First-principles data

According to r2SCAN+U shifted to the HSE06 gap, Ac$_3$Be$_2$CrO$_8$ (space group P$\bar{3}$m1) has a n$_∞$ of 2.00, a high-frequency dielectric constant ε$_∞$ of 4.01, a refractive index at a wavelength of 589 nm of 2.03, a birefringence Δn at long wavelengths of 0.046, a refractive-index anisotropy at 589 nm of 0.048 and a constringence of 48.
According to r2SCAN+SOC, TiVCo (space group Cmcm) has a spin magnetization μ₀M of 0.24 T.
At the r2SCAN+rVV10 level, YIn$_4$I$_7$ (space group C2/m) shows a ⟨q$_{Bader}$⟩(Y) of 1.95 e, a ⟨q$_{Bader}$⟩(In) of 0.65 e and a ⟨q$_{Bader}$⟩(I) of -0.65 e.
According to r2SCAN+U, CoReF6 (space group R-3) has an electron effective mass for density of states calculations of 10 m_0, an effective density of states at the conduction band edge at 300 K of 8.3e+20 cm⁻³, an energy offset of the next same-spin conduction band of 0.01 eV, a ΔE from CBM to opposite-spin CBM of 0.28 eV, an effective mass of a hole (m*$_h$) of 14 m_0 and a m$_h$* (DOS) of 18 m_0.
At the r2SCAN+rVV10 level, CsCl-type rubidium chloride shows a ∂E$_g$/∂p of 226 meV/GPa, a theoretical band-gap deformation potential dE_g/d ln V of -5.28 eV, a theoretical derivative of the smallest direct gap with respect to ln V of -5.11 eV and a hydrostatic bulk modulus of 23.4 GPa. Measurements on it find a bulk modulus of 19.9 GPa (extrapolated to zero pressure, where this structure is unstable, at 300 K, by x-ray diffraction under compression, on a polycrystal). Measurements on RbCl (NaCl structure, Fm-3m) find a pressure slope of the gap of 160 meV/GPa (from shift of lowest exciton absorption peak, up to 3 kbar, UV absorption under pressure).
At the r2SCAN+rVV10 level, Sr2Ca2Bi2Se (space group I4/mmm) shows a V/N of 35.3 Å³ per atom.
At the r2SCAN level, Hf$_6$CoZn$_2$ (space group P$\bar{6}$2m) shows a net spin magnetisation including spin-orbit coupling of 0.66 μB per formula unit.
According to r2SCAN shifted to the HSE06 gap, SrCrOsO6 (space group P312) has an ordinary refractive index at 589 nm of 0.47 and a RI at 589 nm (along c) of 2.75.
According to r2SCAN+rVV10, C$_{13}$H$_{19}$NO$_3$ (space group P$\bar{1}$) has a theoretical E$_{gap}$ of 3.34 eV.
According to HSE06, orthorhombic ZnSb (space group Pbca) has a theoretical minimum direct band gap of 0.94 eV, a bandgap calculated with spin–orbit coupling (SOC) of 0.60 eV and a theoretical min. direct gap (incl. SOC) of 0.91 eV. As measured, it has a band gap of 0.56 eV (orthorhombic, 0 K).
According to r2SCAN+U+rVV10, MgNiCo5O12 (space group P1) has a highest spin moment in any atom-centred sphere of 1.03 μB.
At the r2SCAN+rVV10 level, Mn$_2$TaSe$_6$ (space group C2/m) shows a resistivity–mean free path product along the worst axis of 62.0 ×10⁻¹⁶ Ω m² and a transport spin polarization P$_t$ of 57 %.
According to r2SCAN, CaPt$_4$Zn$_4$ (space group P4$_2$/nmc) has a heat of formation of -0.63 eV/atom.
According to r2SCAN, Pd$_{13}$Ag$_3$ (space group Amm2) has a closest Pd–Pd contact distance of 2.76 Å and a d$_{NN}$(Pd–Ag) of 2.77 Å.
At the r2SCAN level, chalcopyrite ZnSiP2 (space group I-42d) shows a ⟨q$_{Bader}$⟩(Zn) of 0.67 e, a ⟨q$_{Bader}$⟩(Si) of 2.13 e and a ⟨q$_{Bader}$⟩(P) of -1.40 e.
According to HSE06, Lu$_2$Co(SO$_4$)$_2$(TeO$_3$)$_2$ (space group P$\bar{1}$) has a magnitude of the largest Co magnetic moment within atomic spheres of 2.62 μB.